Computed values

Compound, Space group, System, Functional, Remark, Result, observed
SnZrBa2O6, P4/mmm, +1% uniaxial strain along [100], rigid-ion Morse (force field), -, volume 14.5 Å³ per atom, -
PbB2SnO6, R-3, -, DFT (r2SCAN), -, mean electron mass 0.52 electron masses, -
TiZrN, Cmmm, +2% uniaxial strain along [010], DFT (PBE), -, longest distance from N to its first shell of neighbours 2.287 Å; mean transverse strain -0.466 %, -
ReW2NbTe8, Pmm2, -, rev-vdW-DF2, -, energy of formation -0.12 eV per atom, -
Ga2AlSb3, Imm2, -, HSE06@PBE, -, theoretical smallest direct gap 0.819 eV, -
AuAgO8Br2, R3m, -, PBE+D3(BJ), doubtful, energy of formation 0.43 eV per atom, -
WTaS3Se, P3m1, -, SevenNet-l3i5 (machine-learned potential), doubtful: it includes the strain energy of another functional's geometry, energy of formation -0.84 eV per atom, -
FeCoLiF6, P321, -, DFT (r2SCAN), -, largest spin moment on one atom 4.280 μB, -
PtMnAs, F-43m, -, DFT (PBE), without LO-TO splitting, top optical phonon 194 cm⁻¹, -
ordered Ga0.5Al0.5As0.5Sb0.5, P3m1, -, PET-OMat-S (machine-learned potential), without LO-TO splitting, top optical phonon 313 cm⁻¹, -
MoNbS4, -, "two-dimensional structure, +1.5% uniaxial strain in its plane, at right angles to a shortest lattice vector, other dimensions held", DFT (PBE), -, density of states within about 0.2 eV of the Fermi level 0.467 states/eV per atom, -
Co3Sn2S2, R-3m, spins ferromagnetic, DFT (PBEsol), -, volume 15.0 Å³ per atom, Co3Sn2S2 (R-3m): volume = 15.54 Å³/atom (diffraction)
anhydrite (CaSO4), -, -, DFT (LDA), -, volume 12.2 Å³ per atom, volume = 12.73 Å³/atom (diffraction)
SnSiGe2, P3m1, +3% biaxial strain in the (0001) plane, DFT (LDA), -, volume 25.4 Å³ per atom, -
WMo2N3, C2/m, -, DFT (LDA), doubtful: it includes the strain energy of another functional's geometry, energy of formation -0.97 eV per atom, -
Ga2NSb, P3m1, on the lattice of Ga2NAs, revPBE+D3(BJ), -, density of states within about 0.2 eV of the Fermi level 0.276 states/eV per atom; mean Fermi velocity 5.368 10⁵ m/s, -
CuAgCl2, P3m1, -, GW (G₀W₀@PBE), -, theoretical band gap 1.14 eV, -
CuRu, P4/mmm, -, DFT (PBE), -, density 10.41 g/cm³; mean distance to the nearest neighbour 2.559 Å; lattice constant a 2.559 Å; lattice constant c 4.010 Å; mean distance from the Cu site to its 12 nearest neighbours 2.653 Å, -
TaScO4, Cmc21, -1.5% uniaxial strain along [010], SevenNet-0 (machine-learned potential), -, volume 12.9 Å³ per atom, -
Ga8NiSc2, P4/mmm, -, DFT (PBE), -, energy of formation -0.46 eV per atom, -
ordered LiCl0.75Br0.25, C2/m, -1.5% biaxial strain in the (001) plane, DFT (PBEsol), -, theoretical smallest direct gap 5.543 eV, -
Pt3TeSSe4, Cm, at 1 GPa, r2SCAN+D3(BJ), -, density of states within about 0.2 eV of the Fermi level 0.154 states/eV per atom, -
ReCrPb2O6, Fm-3m, -, SevenNet-l3i5 (machine-learned potential), -, shear modulus (Hill average) 45.89 GPa; Young's modulus (Hill average) 123.5 GPa; elastic constant C11 177.2 GPa; elastic constant C12 111.8 GPa; elastic constant C44 57.63 GPa; Poisson's ratio (Hill average) 0.346, -
Ni, I4/mmm, -, SevenNet-l3i5 (machine-learned potential), -, highest zone-centre vibration of the computed cell 287.7 cm⁻¹, -